HSE06 gives Cs$_{3}$AgTe [P6$_{3}$/m] (remark: without LO-TO splitting) a maximum zone-center phonon frequency (no LO-TO splitting) of 131 cm^-1. MACE-MPA-0 (machine-learned potential) predicts that antiperovskite Sc$_{3}$InN [Pm$\bar{3}$m] (remark: without LO-TO splitting) has a maximum zone-center phonon frequency (no LO-TO splitting) of 378 cm^-1. r²SCAN predicts that molybdenum monoarsenide [P4/nmm] (on the lattice of MoSi) (remark: without LO-TO splitting) has a maximum zone-center phonon frequency (no LO-TO splitting) of 308 cm^-1. GGA-PBEsol gives Au$_{4}$SnSiS$_{6}$ [Cm] (remark: without LO-TO splitting) a maximum zone-center phonon frequency (no LO-TO splitting) of 515 cm^-1. GGA-PBEsol gives Cs$_{2}$SrCaBr$_{6}$ [Fm$\bar{3}$m] (remark: without LO-TO splitting) a maximum zone-center phonon frequency (no LO-TO splitting) of 211 cm^-1. r²SCAN gives ordered Ge$_{0.5}$Si$_{5.5}$C [R3m] (-2.4% uniaxial strain along [0001], other dimensions held) (remark: without LO-TO splitting) a maximum zone-center phonon frequency (no LO-TO splitting) of 766 cm^-1. HSE06 gives lithium hexafluorobismuthate [P312] (remark: without LO-TO splitting) a maximum zone-center phonon frequency (no LO-TO splitting) of 578 cm^-1. PET-OMat-S (machine-learned potential) predicts that ordered Ga$_{0.5}$Al$_{0.5}$N [P4/mmm] (remark: without LO-TO splitting) has a maximum zone-center phonon frequency (no LO-TO splitting) of 628 cm^-1. HSE06 predicts that ordered Sr$_{0.25}$Ca$_{0.75}$S [P4/mmm] (+0.75% uniaxial strain along [110]) (remark: without LO-TO splitting) has a maximum zone-center phonon frequency (no LO-TO splitting) of 291 cm^-1. Experimentally, unstrained Bi2Te2Se (R-3m) has a highest zone-centre phonon of 157.7 cm⁻¹ (8 K, Raman scattering). r²SCAN+D3(BJ) predicts that tetradymite-type Bi2Te2Se [R-3m] (-3% uniaxial strain along [1-100]) (remark: without LO-TO splitting) has a maximum zone-center phonon frequency (no LO-TO splitting) of 158 cm^-1. GGA-PBEsol gives CsSiS$_{3}$ [P$\bar{1}$] (remark: without LO-TO splitting) a maximum zone-center phonon frequency (no LO-TO splitting) of 549 cm^-1. When unstrained NbS2 (3-layer polytype, R3m) is measured, the highest zone-centre phonon is 450 cm⁻¹ (Raman spectroscopy). HSE06+D3(BJ) gives 3R-niobium(IV) sulfide (+1.5% shear strain between [11-20] and [0001]) (remark: without LO-TO splitting) a maximum zone-center phonon frequency (no LO-TO splitting) of 411 cm^-1. r²SCAN gives VRh [P2/m] (+2% biaxial strain in the (001) plane) (remark: without LO-TO splitting) a maximum zone-center phonon frequency (no LO-TO splitting) of 292 cm^-1. PET-OMat-S (machine-learned potential) gives Ti$_{3}$Pd$_{3}$GeSi$_{2}$ [P$\bar{6}$2m] (remark: without LO-TO splitting) a maximum zone-center phonon frequency (no LO-TO splitting) of 369 cm^-1. GGA-PBEsol predicts that wurtzite-derived Zn$_{2}$PN$_{3}$ (-1% biaxial strain in the (010) plane) (remark: without LO-TO splitting) has a maximum zone-center phonon frequency (no LO-TO splitting) of 984 cm^-1. HSE12 predicts that Ti$_{2}$AgAl$_{3}$ [Cmmm] (+1.5% biaxial strain in the (010) plane) (remark: without LO-TO splitting) has a maximum zone-center phonon frequency (no LO-TO splitting) of 326 cm^-1. When unstrained SrCO3 (Pnma) is measured, the highest zone-centre phonon is 1546 cm⁻¹ (298 K, Raman spectroscopy). GGA-PBEsol predicts that SrCO3 [R3m] (+1% uniaxial strain along [1-100]) (remark: without LO-TO splitting) has a maximum zone-center phonon frequency (no LO-TO splitting) of 1426 cm^-1. PET-MAD-S 1.6 (machine-learned potential) gives Ba$_{3}$NF$_{3}$ [P2$_{1}$/m] (remark: without LO-TO splitting) a maximum zone-center phonon frequency (no LO-TO splitting) of 360 cm^-1. LDA gives Rb$_{2}$CaCl$_{2}$I$_{2}$ [I4/mmm] (remark: without LO-TO splitting) a maximum zone-center phonon frequency (no LO-TO splitting) of 318 cm^-1. EAM (force field) predicts that AlMo$_{5}$ [Cmmm] (remark: without LO-TO splitting) has a maximum zone-center phonon frequency (no LO-TO splitting) of 305 cm^-1. SevenNet-0 (machine-learned potential) gives Zr$_{4}$InO$_{2}$Se [P$\bar{6}$m2] (remark: without LO-TO splitting) a maximum zone-center phonon frequency (no LO-TO splitting) of 413 cm^-1. r²SCAN gives ordered GaAs$_{0.75}$Sb$_{0.25}$ [R3m] (remark: without LO-TO splitting) a maximum zone-center phonon frequency (no LO-TO splitting) of 266 cm^-1. GGA-PBEsol gives RbBrF$_{2}$ [P6$_{3}$/mmc] (-2% biaxial strain in the (0001) plane) (remark: without LO-TO splitting) a maximum zone-center phonon frequency (no LO-TO splitting) of 509 cm^-1. GGA-PBEsol predicts that Pb$_{3}$SSe$_{2}$ [P$\bar{3}$m1] (remark: without LO-TO splitting) has a maximum zone-center phonon frequency (no LO-TO splitting) of 200 cm^-1.